When a two-dimensional structure of trigonal MnI2 (P-3m1) (layer count 2) is calculated with LDA (remark: not the ground state), the net moment is 1.7 μB per atom.
When rhombohedral Al4NiAg3 (R-3m) is calculated with PBEsol (remark: doubtful: it includes the strain energy of another functional's geometry), the energy of formation is -0.1 eV per atom.
When a sheet of Al2InGaSe4 is calculated with r2SCAN+D3(BJ) (remark: doubtful: it includes the strain energy of another functional's geometry), the energy of mixing from In3GaSe4 and Al3GaSe4 as such sheets is -12.45 meV/atom.
When the (110) α-CuInSe2 surface (6.1 Å slab) is calculated with PBEsol, the calculated band gap is 0.6 eV. Experimentally, bulk CuInSe2 (I-42d) has a band gap of 1.05 eV (optical absorption).
When the (110) B1 NaH surface (8.5 Å slab) is calculated with revPBE, the surface energy is 0.4 J/m².
We ran PBEsol on a neutral Nb vacancy defect in hexagonal MoNbS4 (P-6m2) (referenced to the elemental phases, 24 atoms per supercell, biaxial ε∥ = -1.2% in (0001)) (remark: doubtful: it includes the strain energy of another functional's geometry) and found that its defect formation energy is 5.7 eV.
We ran PBE on the (110) tetragonal MoGeSi surface (I4mm) (11.6 Å slab) and found that its mean distance to the nearest neighbour is 2.581 Å, its distance between the film's outermost nuclei is 9.499 Å and its shortest distance between two atoms is 2.512 Å.
When the (001) orthorhombic Ru3Rh surface (Cmcm) (6.5 Å slab) is calculated with PBE, the density of states within about 0.2 eV of the Fermi level is 1.324 states/eV per atom.
When the (010) orthorhombic NbW2 surface (Fmmm) (11.4 Å slab) is calculated with MACE-MPA-0 (machine-learned potential), the surface energy is 3.0 J/m².
We ran PBE on the (010) orthorhombic ordered NbAs0.5P0.5 surface (Imm2) (3.4 Å slab) (remark: doubtful: the gap is so narrow that the bands may be crossed or inverted) and found that its calculated smallest direct gap is 0.085 eV.
We ran PBEsol on the (110) alpha-Fe surface (11.9 Å slab) and found that its density of states within about 0.2 eV of the Fermi level is 1.058 states/eV per atom, its spin polarisation near the Fermi level is 24.05 % and its largest spin moment on one atom is 2.445 μB.
When a neutral Li vacancy in LiPd (P-6m2) (36-atom cell, Li-rich) is calculated with PET-MAD-S 1.6 (machine-learned potential), the defect formation energy is 1.4 eV.
When the (010) orthorhombic Fe3CoPdNi surface (Amm2) (3.7 Å slab) is calculated with PBE, the work function is 4.6 eV.
We ran PBEsol on the (10-10) 4H hexagonal Ag surface (7.6 Å slab) and found that its work function is 4.6 eV. As measured, Ag (phase not stated) has a work function of 4.3 eV (in vacuum).
When Br on the Cl site in trigonal LaCl3 (P-3) (1 of 18 replaced) is calculated with WC (remark: doubtful: it includes the strain energy of another functional's geometry), the substitution energy is 0.5 eV.
When Au on the Cd site in cubic perovskite CsCdBr3 (Pm-3m) (doped with 25% gold) is calculated with HSE06 (remark: doubtful), the calculated widest gap near the Fermi level is 0.835 eV. Experiment gives undoped CsCdBr3 (P63/mmc) an optical gap of 4.1 eV (experimental value quoted from earlier work).